Simulation summary

optB86b-vdW predicts that BSe (boron monoselenide) (space group R-3m, no. 166) has an average volume per atom of 16.3 A^3/atom. r²SCAN predicts that Zr₄CN (space group I4₁md, no. 109) has an average volume per atom of 16.7 A^3/atom. r²SCAN gives PtIrTeSe₃ (space group P2/m, no. 10) an average volume per atom of 22.9 A^3/atom. r2SCAN+rVV10 predicts that Mn6Al6Si5 (space group I4/mmm) has an average volume per atom of 12.0 A^3/atom. r2SCAN+rVV10 predicts that NaGaGeSi₂As₂ (space group R3m, no. 160) has an average volume per atom of 22.1 A^3/atom. r2SCAN+rVV10 gives Mg6As3P (space group Ia-3) an average volume per atom of 22.9 A^3/atom. r2SCAN+rVV10 gives PbY₂Mn₃Te₁₄ (space group P4mm, no. 99) an average volume per atom of 31.3 A^3/atom. r²SCAN predicts that Ga₈ON₇ (space group P3m1, no. 156) has an average volume per atom of 11.7 A^3/atom. HSE gives CaGaTiN₃ (space group Cc, no. 9) an average volume per atom of 13.4 A^3/atom. r²SCAN predicts that ScNb₂MoC₃H (space group R3m, no. 160) has an average volume per atom of 11.2 A^3/atom. r²SCAN gives CdIn₂GeN₄ (space group I-4, no. 82) an average volume per atom of 14.3 A^3/atom. r2SCAN+rVV10 gives CsSc(SeO3)2 (space group Pnma) an average volume per atom of 16.7 A^3/atom. In the lab, it shows a volume of 17.12 Å³/atom (298 K, diffraction).